Computed values

According to PET-OMAD-S+D3(BJ) (machine-learned potential), S (P3₂21) (+1.5% biaxial strain in the (0001) plane) has an atomic volume of 21.4 Å³/atom. Measurements on unstrained S (Fddd) find a volume of 25.78 Å³/atom (diffraction).
According to r2SCAN meta-GGA, MnTe (Fm3̄m) has an atomic volume of 25.3 Å³/atom. Experiment gives MnTe (P63/mmc) a volume of 26.62 Å³/atom (diffraction).